Experimentally, unstrained BP (F-43m) has a volume of 11.77 Å³/atom (diffraction). wurtzite BP [P6₃mc] (-2% (0001) biaxial strain) was studied in GFN1-xTB (tight binding), where its volume per atom equals 12 Å³ per atom.
Within PET-OMAD-S (machine-learned potential), Sn₂Si₄C₅Ge [Cm] is found to have a volume per atom of 14 Å³ per atom.
Experiment gives TiCrP (P-62m) a = 6.4, c = 3.29 Å (diffraction). Within PBEsol, TiCrP [P6̄2m] is found to have a cell parameter a of 6.344 Å, a lattice parameter c of 3.200 Å, a ρ_calc of 5.843 g/cm³ and an average nearest-neighbor distance of 2.379 Å.
Within HSE06, GeSiO4 [Cmmm] is found to have a computed band gap of 4.4 eV.
Within PBEsol, Sc₂YN₃ [P3̄m1] is found to have a volume per atom of 12 Å³ per atom.
NbWAl [P6̄m2] was studied in PBE (remark: without LO-TO splitting), where its ω_max(Γ) equals 265 cm-1.
In the lab, Zr (P63/mmc) shows a density of 6.49 g/cm³ (hexagonal) and a = 3.231, c = 5.148 Å (α, hcp, 298 K). Within PBEsol, alpha-Zr is found to have a ρ_calc of 6.738 g/cm³, a cell parameter a of 3.185 Å and a lattice parameter c of 5.119 Å.
Within PBEsol, Fe3Co2Ni [P4/mmm] (-3.6% biaxial strain in the (001) plane) is found to have a cell parameter a of 2.746 Å, a lattice parameter c of 8.829 Å, a ρ_calc of 8.580 g/cm³, an average nearest-neighbor distance of 2.429 Å, a minimum first-shell distance around Co of 2.416 Å and a longest Co bond length in the first coordination shell of 2.978 Å.
DyLaNi2C4 [Amm2] (-1.2% biaxial strain in the (001) plane) was studied in PBEsol, where its density of electronic states g(E) within roughly 0.2 eV on either side of the Fermi level equals 1.032 states/eV per atom, its spin polarisation in the vicinity of the Fermi level equals -69.16 %, its largest single-site spin moment (m_max) equals 4.708 Bohr magnetons, its E(ε) − E(0) equals 3.159 meV per atom and its mean in-plane stress σ_∥ (positive = tensile) equals -3.267 GPa.
Al₂NP [R3m] (uniaxial strain ε = +0.5% along [112̄0]) was studied in PBE+D3(BJ), where its computed band gap equals 0.0 eV.
Within SCAN, La₂FeAlO₆ [Fm3̄m] is found to have a computed band gap of 0.0 eV.
Within PET-OMat-S (machine-learned potential), MgLa₂Ge₂ [P4/mbm] (uniaxial strain ε = -2% along [110]) is found to have an E(ε) − E(0) of 2.636 meV per atom and a longitudinal stress in uniaxial tension (+) or compression (−) of -1.579 GPa.
Within r²SCAN, CuTi [Pm3̄m] (lattice fixed to that of CuZr) is found to have a mean magnitude of the group velocity on the Fermi surface of 3.496 10⁵ m/s and a largest single-site spin moment (m_max) of 0.770 Bohr magnetons.
Within MACE-MPA-0 (machine-learned potential), LaLuAl₂O₆ [I4̄2m] (uniaxial strain ε = -2% along [110]) is found to have an E(ε) − E(0) of 3.342 meV per atom and a longitudinal stress in uniaxial tension (+) or compression (−) of -5.172 GPa.
Within SevenNet-0 (machine-learned potential), TaO₂Br [P4/mmm] is found to have a ΔE_f of -2.2 eV/atom.
As measured, unstrained BaBiO2Cl (Cmcm) has a band gap of 3.71 eV (powder, UV-vis diffuse reflectance). Within PBE0@PBE, BaBiO2Cl [Cmcm] (on the lattice of PbBiO2Cl) is found to have a computed band gap of 5.3 eV.
ZrFe₆Si₆ [P6/mmm] was studied in PW91 (remark: not the ground state), where its density of electronic states g(E) within roughly 0.4 eV on either side of the Fermi level equals 0.821 states/eV per atom, its spin polarisation in the vicinity of the Fermi level equals -36.03 % and its largest single-site spin moment (m_max) equals 1.345 Bohr magnetons.
Within HSE06@PBE, La₂Y₂N₃F₃ [Pm] (uniaxial strain ε = +1.6% along [001]) is found to have a computed band gap of 3.0 eV.
MnFeNi [I4mm] was studied in MACE-MPA-0 (machine-learned potential), where its compression modulus equals 112 GPa.
CoAgGa [P3m1] (nonmagnetic calculation) was studied in PBE, where its cell parameter a equals 2.828 Å, its lattice parameter c equals 6.354 Å, its ρ_calc equals 8.926 g/cm³ and its average nearest-neighbor distance equals 2.536 Å.
Within GFN1-xTB (tight binding), HfTi3O8 [P2] (+3% biaxial strain in the (001) plane) is found to have a harmonic average of the effective mass of holes over crystal directions of 1.208 m₀, an E(ε) − E(0) of 9.756 meV per atom and a mean in-plane stress σ_∥ (positive = tensile) of 5.066 GPa.
Within MACE-MPA-0 (machine-learned potential), LaScO3 [P21/m] is found to have a Hill-averaged shear modulus G_H of 43.85 GPa, an isotropic Young's modulus in the Voigt–Reuss–Hill (VRH) scheme of 114.2 GPa, a Poisson's ratio ν_H in the Hill approximation of 0.302, a longitudinal sound velocity v_l (polycrystalline) of 5.712 km/s, a polycrystalline transverse sound velocity of 3.044 km/s and a Debye temperature Θ_D from the average sound velocity of 399.6 K.
Within PBE, Y₃Sc₂AlN₆ [Cm] (-0.8% (100) biaxial strain) is found to have a computed minimum direct band gap of 0.496 eV.
BaPbSn₂O₆ [P4/mmm] was studied in AM05, where its computed minimum direct band gap equals 1.285 eV.